Calculated properties

[PET-OMAD-S (machine-learned potential)] Ge4C in C2/m (remark: without LO-TO splitting): highest Γ-point phonon frequency = 641 cm⁻¹
[PBE+U] Cs2LiV3F12 in R-3m: a = 7.537 Å, c-axis lattice parameter = 18.11 Å
[DFT-PBEsol] CuScGaO4 in R3m: DOS within ~0.2 eV of EF = 0.448 states/eV per atom, spin polarization P close to the Fermi level = -66.74 %, max. atomic spin moment ms = 0.513 μB
[DFT-r2SCAN] Mg2Cd3S4Te in I-4m2: atomic volume = 26.0 Å³ per atom
[vdW-DF-cx] MnRu2CoGe2 in P3m1: DOS within ~0.2 eV of EF = 0.474 states/eV per atom, spin polarization P close to the Fermi level = 71.47 %, max. atomic spin moment ms = 3.099 μB
[DFT (LDA)] CdZnSn2O6 in R3: atomic volume = 11.9 Å³ per atom
[PBE+D3(BJ)] SnCdO2 in P4mm, cell parameters taken from SnZnO2 (remark: doubtful): mh* (harmonic average over directions) = 0.831 m0
[revTPSS] Au2CuIn in Pmm2, cell parameters taken from Au2AgIn: DOS within ~0.2 eV of EF = 0.290 states/eV per atom, mean Fermi velocity ⟨vF⟩ = 10.52 10⁵ m/s
[DFT-PBEsol] AlSb in Cmcm, uniaxial strain ∥ [010]: -3% (remark: without LO-TO splitting): highest Γ-point phonon frequency = 236 cm⁻¹ [measured: unstrained AlSb (F-43m): highest zone-centre phonon 319 cm⁻¹ (infrared reststrahlen reflectivity)]
[DFT-r2SCAN] fluorite-type CoSi2 in Fm-3m, -2.25% equibiaxial strain in (110): DOS within ~0.2 eV of EF = 0.318 states/eV per atom, mean Fermi velocity ⟨vF⟩ = 7.791 10⁵ m/s, ΔE vs. the undeformed cell = 14.76 meV per atom, average of the two in-plane principal stresses (tension taken as positive) = -8.798 GPa
[DFT-PBE] HfWO5 in I4mm (remark: doubtful): mh* (harmonic average over directions) = 1.605 m0
[PET-MAD-S 1.6 (machine-learned potential)] Ag2CuAl in Cm, Cm order with 100% unlike pairs: atomic volume = 15.1 Å³ per atom